First-principles data

Crystal	Symmetry	System	experiment	Method	Remark	Result
rutile SnO2	P42/mnm	+2% biaxial strain in the (100) plane	-	PET-OMAD-S+D3(BJ) (machine-learned potential)	-	strain energy per atom 7.170 meV per atom; half-trace of the in-plane stress tensor (compression negative) 4.889 GPa
ordered Hf₀.₅Zr₀.₅Zn	P4/mmm, tetragonal	-	-	HISS	-	polycrystalline shear wave velocity 2.610 km/s; elastic Debye temperature θD 329.4 K
Zr₂ZnN	R-3m, rhombohedral	-	-	DFT-r2SCAN	-	elastic Debye temperature θD 433.6 K
cubic perovskite BaFeO₃	-	+1.2% biaxial strain in the (111) plane	-	DFT-HSE06	-	lowest ω_opt(Γ) (< 0 if imaginary) 76.59 cm-1
CoRhSi4	P4/mmm	-	-	DFT-r2SCAN	-	polycrystalline shear wave velocity 3.392 km/s; elastic Debye temperature θD 475.2 K
aluminum nitride	-	+3% shear strain between [1-100] and [11-20]	-	PBEsol+D3(BJ)	-	strain energy per atom 3.398 meV per atom; stress in shear 3.486 GPa
NbMo3	P42/mmc	-	-	PET-MAD-S 1.6 (machine-learned potential)	without LO-TO splitting	top zone-centre optical mode 291 cm-1
Mo6CuAl	Pm-3	-	-	PET-MAD-S 1.6 (machine-learned potential)	without LO-TO splitting	top zone-centre optical mode 346 cm-1
Cs₂CaH₂F₂	I4/mmm, tetragonal	at 1 GPa	-	BEEF-vdW	-	theoretical minimum vertical band gap 3.715 eV
lanthanum vanadate	I4₁/a, tetragonal	at 1.5 GPa	LaVO4 (monoclinic monazite, P21/c) at ambient pressure: highest zone-centre phonon 874.1 cm⁻¹ (powder, 300 K, Raman spectroscopy)	DFT-r2SCAN	without LO-TO splitting	top zone-centre optical mode 857 cm-1
LiLu₂TaO₆	P2₁/c, monoclinic	-	-	DFT-HSE06	-	theoretical minimum vertical band gap 5.917 eV
Ti2NbV2Fe	C2/m	-	-	DFT-HSE06	-	theoretical band gap 0.00 eV